Computed values

When a neutral missing Cd atom in Cd3Sn3WO12 in R3 (38-atom host supercell) is calculated with vdW-DF2, the total spin magnetic moment of the cell is 2 μB and the maximum spin magnetic moment on a single atom is 0.545 μB.

When In3GaN4 in I-42m is calculated with DFT-r2SCAN, the lattice parameter along the a axis is 4.883 Å, the cell parameter along the c axis is 9.720 Å, the density is 6.737 g/cm^3, the mean nearest-neighbour distance is 2.041 Å and the average distance d_avg from In to the 4 nearest atoms is 2.163 Å.

We ran DFT-r2SCAN on a Bi atom occupying a Zr lattice site (site 1 of 2) in Hf3Zr4TaN8 in R-3m (1 out of 8) and found that its mean density of states in a window of roughly ±0.4 eV centred on EF is 0.342 states/eV per atom.

We ran r²SCAN+D3(BJ) on a two-dimensional (2D) nanosheet of Pd3V2S8 in P-3m1 (3 layers thick) and found that its EA is 5.49 eV.

When Al substituting for In in wurtzite InAs in P63mc (1 in 18) is calculated with DFT-r2SCAN, the computed maximum bandgap in the neighbourhood of the Fermi energy is 0.260 eV and the computed electronic gap between occupied and empty levels is 0.260 eV. Experimentally, InAs (wurtzite, P63mc) has a band gap of 0.44 eV (nanostructure, 300 K, polarized photocurrent spectroscopy).

When a (110)-oriented MnRuIrGe surface in F-43m (thickness t = 4.2 Å) is calculated with r²SCAN+rVV10 (remark: doubtful), the mean density of states in a window of roughly ±0.2 eV centred on EF is 0.853 states/eV per atom, the spin polarization around the Fermi energy is 46.23 % and the maximum spin magnetic moment on a single atom is 4.079 μB.

We ran DFT-r2SCAN on SrVAlS4 in P4/nbm and found that its formation energy from the elements is -1.57 eV per atom.

When a Si atom occupying a Rh lattice site in B2 RhIn (1 out of 16) is calculated with DFT-r2SCAN, the lattice parameter along the a axis is 3.216 Å, the ⟨dNN⟩ (dopant site, 8-fold coordination) is 2.827 Å and the relative change in volume per atom is 1.077 %.